Calculations on Ca3IrO6 [Fm-3m] with r2SCAN-L yield a volume per atom of 13.5 Å³/atom. Calculations on AgCuBi [I4/mmm] (ε_[100] = +2.4%, uniaxial) with PET-MAD-S 1.6 (machine-learned potential) yield a volume per atom of 20.3 Å³/atom. Calculations on Sc2InGaO6 [R-3] (R-3 order with 33% unlike pairs) with MACE-MPA-0 (machine-learned potential) yield a volume per atom of 12.7 Å³/atom. Calculations on Ag2CdSnS2Se2 [Ama2] with PET-MAD-S 1.6 (machine-learned potential) yield a volume per atom of 26.7 Å³/atom. With MACE-MPA-0 (machine-learned potential), we obtain for Co3Pt2 [P-3m1] (-0.75% biaxial strain in the (0001) plane) a volume per atom of 13.1 Å³/atom. Calculations on CdSn2O2Cl2 [C2/m] with r2SCAN+rVV10 yield a volume per atom of 21.1 Å³/atom. Calculations on Cd4Ag4Bi3Sb [I4mm] with PET-OMAD-S (machine-learned potential) yield a volume per atom of 23.1 Å³/atom. Calculations on Ba2ScAgO4 [P4/mmm] with hybrid DFT (HSE06) yield a volume per atom of 17.9 Å³/atom. With MACE-MPA-0 (machine-learned potential), we obtain for Pb6STe5 [C2/m] a volume per atom of 34.0 Å³/atom. With DFT (PBEsol), we obtain for Ti4NbC3N2 [R-3m] a volume per atom of 9.9 Å³/atom. With HISS, we obtain for Ca2CoPt3 [C2/m] a volume per atom of 18.3 Å³/atom. With BEEF-vdW, we obtain for SrCuTeO6 [P-31m] a volume per atom of 14.9 Å³/atom. With DFT (PBEsol), we obtain for In2SeS [P2/m] a volume per atom of 24.1 Å³/atom. Calculations on Sr2LuNbO6 [C2/m] with DFT (r2SCAN) yield a volume per atom of 13.9 Å³/atom. With r2SCAN+D3(BJ), we obtain for C10H10Cl4N2Pt [C2/m] (at a pressure of 6 GPa) a volume per atom of 9.6 Å³/atom. When C10H10Cl4N2Pt (C2/m) at ambient pressure is measured, the volume is 11.74 Å³/atom (173 K, diffraction). Calculations on Rb3KCa2Pb2 [Pm] (+0.5% biaxial strain in the (100) plane) with DFT (PBEsol) yield a volume per atom of 49.6 Å³/atom. With DFT (PBEsol), we obtain for HgSe [P3_221] (ε_[1-100] = +2.4%, uniaxial) a volume per atom of 25.7 Å³/atom. When unstrained HgSe (F-43m) is measured, the volume is 28.07 Å³/atom (diffraction). Calculations on Cd3Zn5S4Se4 [P3m1] with DFT (r2SCAN) yield a volume per atom of 23.2 Å³/atom. With GFN1-xTB (tight binding), we obtain for SiC [R-3m] a volume per atom of 11.7 Å³/atom. Measurements on SiC (R3m) find a volume of 10.36 Å³/atom (diffraction). Calculations on CaSe [P6_3/mmc] with hybrid DFT (HSE06) yield a volume per atom of 26.6 Å³/atom. Calculations on Sr2CaGa2P4 [P1] (ε_[100] = +1.5%, uniaxial) with PET-MAD-S 1.6 (machine-learned potential) yield a volume per atom of 24.2 Å³/atom. Calculations on Ca2Hf7O16 [R-3] with DFT (r2SCAN) yield a volume per atom of 12.1 Å³/atom. Experiment gives it a volume of 12.21 Å³/atom (diffraction). Calculations on SnGe2STe2 [P-3m1] with DFT (r2SCAN) yield a volume per atom of 25.8 Å³/atom. Calculations on Sc2Fe9Ga [P4/mmm] with PET-OMat-S (machine-learned potential) yield a volume per atom of 13.3 Å³/atom.